Zn$_4$Ta$_2$O$_9$ (P$\bar{3}$c1); hybrid DFT (HSE06); theoretical minimum direct energy gap 4.87 eV; theoretical band gap including spin-orbit coupling 4.77 eV
ScAlP$_2$ (I$\bar{4}$2d); HSE06+D3; theoretical minimum direct energy gap 2.21 eV; density 2.50 g/cm^3; energy relative to competing phases 410 meV atom⁻¹
SrPt3O6 (Immm); hybrid DFT (HSE06); theoretical minimum direct energy gap 0.76 eV
GaP$_4$N$_7$ (C2/c); hybrid DFT (HSE06); theoretical minimum direct energy gap 4.59 eV; theoretical band gap including spin-orbit coupling 4.26 eV
pyrochlore silver antimonate; hybrid DFT (HSE06); theoretical minimum direct energy gap 2.12 eV [expt.: band gap = 2.3 eV (powder, spectroscopic ellipsometry)]
Pb$_3$Ga$_4$O$_6$(AsO$_4$)$_2$ (P321); hybrid DFT (HSE06); theoretical minimum direct energy gap 4.24 eV; theoretical band gap including spin-orbit coupling 3.91 eV; density 6.57 g/cm^3; energy relative to competing phases 39 meV atom⁻¹
BaMgPF (P4/nmm); hybrid DFT (HSE06); theoretical minimum direct energy gap 2.46 eV; density 3.96 g/cm^3
beryllium oxide (R3m); hybrid DFT (HSE06); theoretical minimum direct energy gap 9.56 eV [expt.: BeO (P63mc): band gap = 10.6 eV]
BaLaScZrO$_6$ (R3); hybrid DFT (HSE06); theoretical minimum direct energy gap 5.69 eV; theoretical band gap including spin-orbit coupling 5.65 eV; density 5.99 g/cm^3; energy relative to competing phases 40 meV atom⁻¹
Zn$_3$Al$_4$O$_9$ (P$\bar{1}$); hybrid DFT (HSE06); theoretical minimum direct energy gap 5.18 eV; density 4.91 g/cm^3; energy relative to competing phases 70 meV atom⁻¹
CuAu-ordered CuInS2 (P-4m2); hybrid DFT (HSE06); theoretical minimum direct energy gap 1.13 eV; theoretical band gap including spin-orbit coupling 1.12 eV [expt.: CuInS2 (I-42d): band gap = 1.5 eV (optical absorption and thermoreflectance); CuInS2 (chalcopyrite, I-42d): band gap = 1.55 eV (single crystal, 4.2 K, photoluminescence)]
Cs$_2$NaY$_4$CuTa$_8$O$_{28}$ (C2); hybrid DFT (HSE06); theoretical minimum direct energy gap 3.66 eV; density 6.70 g/cm^3
AcGaO$_3$ (R$\bar{3}$c); hybrid DFT (HSE06); theoretical minimum direct energy gap 5.04 eV; density 9.34 g/cm^3; energy relative to competing phases -10 meV atom⁻¹
Cd4Te2SeS (I-42m); hybrid DFT (HSE06); theoretical minimum direct energy gap 1.38 eV; theoretical band gap including spin-orbit coupling 1.14 eV
GaNb$_2$O$_5$ (P2$_1$/m); DFT (r2SCAN); theoretical minimum direct energy gap 0.39 eV
NaB9As2P8 (C222); hybrid DFT (HSE06); theoretical minimum direct energy gap 1.74 eV
AlSiTe (R$\bar{3}$m); hybrid DFT (HSE06); theoretical minimum direct energy gap 1.96 eV; theoretical band gap including spin-orbit coupling 1.48 eV
Cu$_2$TeS$_3$ (Cc); hybrid DFT (HSE06); theoretical minimum direct energy gap 1.83 eV; theoretical band gap including spin-orbit coupling 1.47 eV
NaLaCo2O5 (P212121); r2SCAN+U; theoretical minimum direct energy gap 1.46 eV
Ga$_3$CrO$_6$ (I$\bar{4}$m2); r2SCAN+U; theoretical minimum direct energy gap 2.72 eV
magnesium hafnate (R$\bar{3}$); hybrid DFT (HSE06); theoretical minimum direct energy gap 6.80 eV; density 7.25 g/cm^3
Nb$_2$Mo$_2$O$_{11}$ (P2$_1$2$_1$2); hybrid DFT (HSE06); theoretical minimum direct energy gap 3.35 eV
YCu$_3$Se$_3$ (Pnma); HSE06+D3; theoretical minimum direct energy gap 2.06 eV; theoretical band gap including spin-orbit coupling 1.92 eV; density 6.59 g/cm^3; energy relative to competing phases 68 meV atom⁻¹ [expt.: YCu3Se3 (trigonal, Cu2Gd2/3Se2 type): density = 6.14 g/cm³ (X-ray); YCu3Se3 (trigonal, P-3): band gap = 0.88 eV (thermal gap from conductivity)]
α-manganese(II,III) oxide; hybrid DFT (HSE06); theoretical minimum direct energy gap 2.95 eV; density 4.83 g/cm^3; energy relative to competing phases -70 meV atom⁻¹ [expt.: density = 4.86 g/cm³ (298 K)]